Simulation summary

DFT (PBEsol) run on monoclinic In4N3P in Cm, biaxial ε∥ = +0.8%, (001) plane finished: volume per atom = 17.7 Å3/atom
optPBE-vdW run on Ti4AlN3 MAX phase, biaxial ε∥ = +2%, (10-10) plane finished: volume per atom = 11.8 Å3/atom; vs expt.: unstrained Ti4AlN3 (P63/mmc): volume = 11.33 Å³/atom (diffraction)
PBEsol+D3(BJ) run on tetragonal Li2MgCdAs2 in P-4m2 finished: volume per atom = 18.9 Å3/atom
DFT (PBEsol) run on tetragonal VCr7 in I4/mmm, P = 2 GPa finished: volume per atom = 11.2 Å3/atom
rev-vdW-DF2 run on trigonal TaW3S5Te3 in P3m1, biaxial ε∥ = -0.75%, (0001) plane finished: volume per atom = 20.6 Å3/atom
rev-vdW-DF2 run on Ta5S8 in C2/m finished: volume per atom = 17.9 Å3/atom
r2SCAN meta-GGA run on Ag2Al2STe3 in P1, P1 order with 50% unlike pairs finished: volume per atom = 28.0 Å3/atom
r2SCAN meta-GGA run on orthorhombic LaFeSe3 in Pnma, AFM, alternating (010) planes finished: volume per atom = 23.8 Å3/atom
SevenNet-l3i5 (machine-learned potential) run on orthorhombic Rh5NiAl6 in Cmmm finished: volume per atom = 13.4 Å3/atom
rev-vdW-DF2 run on orthorhombic tungsten trisulfide (WS3) in Pbcn, P = 0.5 GPa finished: volume per atom = 23.7 Å3/atom
PET-MAD-S 1.6 (machine-learned potential) run on rhombohedral Pb3Cd2S3Te2 in R3m, +1.5% uniaxial deformation along [1-100] finished: volume per atom = 27.2 Å3/atom
r2SCAN meta-GGA run on ZrSiO4 in R-3m finished: volume per atom = 9.4 Å3/atom; vs expt.: ZrSiO4 (I41/amd): volume = 10.90 Å³/atom (diffraction)